Task: estimate the r²SCAN result for Sc3ZnIn2 (P4/mmm).
Answer: density of states within about 0.4 eV of the Fermi level 0.614 states/eV per atom and highest zone-centre vibration of the computed cell 255.4 cm⁻¹

Q: What does r²SCAN give for SnGe5 (Imm2) (+4.5% biaxial strain in the (010) plane) (remark: without LO-TO splitting)?
A: The highest zone-center phonon frequency is 263 cm⁻¹.

Q: What does r²SCAN give for ordered CsSr0.5Ca0.5IBr2 (I4/mmm) (fixed Cs2SrMnI2Br4 cell)?
A: The lowest optical phonon at the zone centre (negative if imaginary) is -40.63 cm⁻¹.

Q: What does GGA-PBEsol give for NbCo2Zn (Fm-3m) ((001) biaxial strain, ε = -1.2%)?
A: The volume is 12.4 Å³ per atom.

Q: What does r²SCAN give for La2AsTe (P4/mmm) (fixed La2AsSe cell)?
A: The density of states within about 0.2 eV of the Fermi level is 0.363 states/eV per atom and the mean Fermi velocity is 7.190 10⁵ m/s.

Q: What does r²SCAN give for ordered Ga0.8Al0.2P0.2Sb0.8 (R3m)?
A: The theoretical band gap is 0.00 eV.

Q: What does r2SCAN+D3(BJ) give for CuBr3 (C2/m)?
A: The volume is 24.7 Å³ per atom.

Q: What does SevenNet-0 (machine-learned potential) give for LaInO3 (P63/mmc) (at 4 GPa)?
A: The volume is 15.6 Å³ per atom.
As measured, LaInO3 (Pnma) at ambient pressure has a volume of 13.97 Å³/atom (295 K, diffraction).

Q: What does GGA-PBEsol give for NiRu3Cu8 (P-3m1)?
A: The bulk modulus is 212 GPa.

Task: estimate the mBEEF result for B2 MnPd ((110) biaxial strain, ε = -2%) (remark: not the ground state).
Answer: density of states within about 0.2 eV of the Fermi level 0.478 states/eV per atom, spin polarisation near the Fermi level -37.51 % and largest spin moment on one atom 4.205 μB
When unstrained MnPd (CuAuI type, P4/mmm) is measured, the ordered moment is 4.4 μB (for Mn, 298 K, neutron diffraction).

Q: What does SG4 give for ZrNiCuSi2 (I-4m2)?
A: The volume is 13.7 Å³ per atom.

Task: estimate the r2SCAN+D3(BJ)-ATM result for Ag2ZnSiSe4 (I-4).
Answer: volume 23.8 Å³ per atom

Task: estimate the Tersoff (force field) result for β-cristobalite SiO2 (I-42d).
Answer: volume 15.9 Å³ per atom
Experiment gives SiO2 (P3221) a volume of 12.56 Å³/atom (diffraction).

Task: estimate the PET-OMat-S+D3(BJ) (machine-learned potential) result for GaIBr (C2/m).
Answer: bulk modulus 10 GPa

Q: What does GGA-PBEsol give for Si5GeSn4 (I-4m2)?
A: The lowest optical phonon at the zone centre (negative if imaginary) is 54.35 cm⁻¹.

Task: estimate the r²SCAN result for Sr2ScBiO6 (I4/m) (remark: doubtful).
Answer: hole mass (harmonic mean over directions) 2.264 m_e